Computed values

Within MACE-MPA-0 (machine-learned potential), Ba₅As₃ (P6₃/mcm, hexagonal) (+4.5% isotropic strain within the (0001) plane) is found to have a volume of 39.7 Å³ per atom.
AlPS₂ (P2/c, monoclinic) was studied in PET-OMAD-S (machine-learned potential), where its formation energy equals -0.40 eV per atom.
Mn₃Si₂ (R3̄m, rhombohedral) was studied in SCAN+rVV10, where its calculated band gap equals 0.00 eV.
Within HSE06, Ba₂RuCdO₆ (Fm3̄m, cubic) is found to have a density of states within about 0.2 eV of the Fermi level of 0.482 states/eV per atom, a spin polarisation near the Fermi level of 100 % and a largest spin moment on one atom of 1.284 μB.
Within PBEsol+D3, InGaMgSe₄ (R3m, rhombohedral) is found to have a bulk modulus of 50 GPa.
Mn₃Co₃Ni₂ (Immm, orthorhombic) (+2% isotropic strain within the (100) plane) was studied in HSE06, where its calculated band gap equals 0.00 eV.
Within EV93, CaGeTe₂O₈ (R3̄m, rhombohedral) is found to have a density of states within about 0.4 eV of the Fermi level of 0.224 states/eV per atom.
RbReF6 (R-3m) was studied in optB86b-vdW, where its magnetic moment equals 0.25 μB per atom.
Within MS-B86bl, Cr₃NiP₄ (P1̄, triclinic) (remark: not the ground state; doubtful: it includes the strain energy of another functional's geometry) is found to have an energy relative to the Pm order of 24.43 meV/atom.
Within LDA, Nb₅Ir₇ (Pmm2, orthorhombic) is found to have a density of states within about 0.4 eV of the Fermi level of 0.829 states/eV per atom.
AgAlS₂ (R3m, rhombohedral) was studied in PBEsol, where its onset of strong absorption (10 per μm) equals 2.796 eV, its reflectance at 589 nm equals 27.79 %, its refractive index at 589 nm equals 3.226, its extinction coefficient at 589 nm equals 0.092, its refractive index at 193 nm equals 2.471 and its extinction coefficient at 193 nm equals 2.007. As measured, AgAlS2 (chalcopyrite, I-42d) has a refractive index of 2.3.
Within HSE06+D3, C₄H₄N₈O₂ (P2₁/c, monoclinic) (uniaxially strained by -2.4% along [001]) is found to have a lattice constant a of 7.820 Å, a lattice constant b of 6.326 Å, a lattice constant c of 7.597 Å, a density of 1.792 g/cm³, a mean distance to the nearest neighbour of 1.167 Å and a shortest distance from N to its first shell of neighbours of 1.020 Å. In the lab, C4H4N8O2 (P21/c) shows a = 7.581, b = 6.325, c = 7.891 Å (single crystal, 153 K, single-crystal X-ray diffraction, on the paper's own axes).
Cu₂HgTiS₄ (I4̄2m, tetragonal) (uniaxially strained by +1.5% along [100]) was studied in SevenNet-l3i5 (machine-learned potential), where its energy relative to the unstrained cell equals 0.371 meV/atom and its uniaxial stress, positive in tension equals 0.395 GPa.
Within r2SCAN, Cs₃NbO₂S₂ (Imm2, orthorhombic) is found to have an electron effective mass of 0.64 electron masses.
Within r2SCAN, Al₇Sb₅As₂ (R3m, rhombohedral) (+1% isotropic strain within the (0001) plane) is found to have a volume of 28.0 Å³ per atom.
Within PBEsol, AgAlSe2 (Ibam) is found to have a volume of 23.5 Å³ per atom. When AgAlSe2 (I-42d) is measured, the volume is 23.83 Å³/atom (diffraction).